Simulation summary

At the PBE level, orthorhombic KCO₂ in Pbam shows a mean atomic volume of 15.0 A^3/atom. As measured, it has a volume of 14.35 Å³/atom (diffraction).
According to PBE+U, monoclinic Co₂V₄O₁₃ in C2/m has a mean atomic volume of 12.6 A^3/atom.
According to rigid-ion Morse (force field), trigonal MgZnO₂ in P3m1 (+3% (112̄0) biaxial strain, out-of-plane dimension fixed) has a lowest zone-centre optic mode frequency (negative when imaginary) of 132.7 cm⁻¹.
According to B3LYP, monoclinic In₂GaAlO₆ in Cm has a calculated band gap Eg of 3.36 eV.
At the optB86b-vdW level, tetragonal Co₄AgCu₃ in I4/mmm (uniaxially strained by +2.4% along [001], zero transverse strain) shows a net spin moment of 0.86 μB/atom.
At the MACE-MPA-0+D3(BJ) (machine-learned potential) level, monoclinic Y₂Sc₃GaN₆ in Cm (remark: without LO-TO splitting) shows a top zone-centre optical mode of 636 cm⁻¹.
According to PET-MAD-S 1.6 (machine-learned potential), zinc-blende SiGe in F4̄3m has a mean atomic volume of 21.4 A^3/atom.
At the HSE06 level, alpha-BeCl₂ in Ibam shows a calculated lowest direct bandgap of 8.114 eV.